First-principles data

## C4H10N3O5P [P-1]
r2SCAN+rVV10 results
volume: 9 Å³ per atom
experimental value: volume = 9.71 Å³/atom (293 K, diffraction)

## TaPd6Pt [I4/mmm]
r2SCAN meta-GGA results
volume: 15 Å³ per atom

## Sb3SBr7 [Cm]
r2SCAN+rVV10 results
volume: 33 Å³ per atom

## CaYB12 [P4/mmm]
r2SCAN meta-GGA results
volume: 10 Å³ per atom

## Co3Ir2 [P2/c]
r2SCAN meta-GGA results
volume: 13 Å³ per atom

## Tl3RhO3 [P21/m]
r2SCAN+rVV10 results
volume: 18 Å³ per atom

## C9H13NO3 [P21]
r2SCAN+rVV10 results
volume: 8 Å³ per atom

## BiCl3 [P-31m]
r2SCAN+rVV10 results
volume: 31 Å³ per atom
experimental value: BiCl3 (Pna21): volume = 27.58 Å³/atom (diffraction)

## Y8ZnAl2 [C2/m]
r2SCAN meta-GGA results
volume: 28 Å³ per atom

## Na6CdI8 [Fm-3m]
r2SCAN+rVV10 results
volume: 34 Å³ per atom

## KTlPu2Br8 [P2/m]
r2SCAN+rVV10 results
volume: 37 Å³ per atom

## Ti11Co4Al9 [Cmmm]
r2SCAN meta-GGA results
volume: 15 Å³ per atom

## CsKFeBr4 [P-1]
r2SCAN+U+rVV10 results
volume: 34 Å³ per atom

## KTl2VSe4 [I-42m]
r2SCAN+rVV10 results
volume: 29 Å³ per atom

## La2YInO6 [P21/c]
r2SCAN meta-GGA results
volume: 15 Å³ per atom

## BaIr2BP [I4mm]
r2SCAN meta-GGA results
volume: 19 Å³ per atom

## Ba4PtSn [C2/c]
r2SCAN meta-GGA results
volume: 43 Å³ per atom

## VRhIr2 [Cmcm]
r2SCAN meta-GGA results
volume: 14 Å³ per atom

## K2CaP2O7 [P21/c]
r2SCAN meta-GGA results
volume: 15 Å³ per atom
experimental value: volume = 14.64 Å³/atom (293 K, diffraction)

## Sc8AsSe3S4 [R-3m]
r2SCAN meta-GGA results
volume: 19 Å³ per atom

## AuCd3 [P63cm]
r2SCAN meta-GGA results
volume: 21 Å³ per atom
experimental value: volume = 20.38 Å³/atom (diffraction)

## Y3RhB7 [Cmcm]
r2SCAN meta-GGA results
volume: 12 Å³ per atom

## Ga2PoS4 [I4/m]
r2SCAN meta-GGA results
volume: 25 Å³ per atom

## K2NbO2F3 [Pnma]
r2SCAN meta-GGA results
volume: 16 Å³ per atom
experimental value: K2NbO2F3 (Pna21): volume = 16.11 Å³/atom (293 K, diffraction)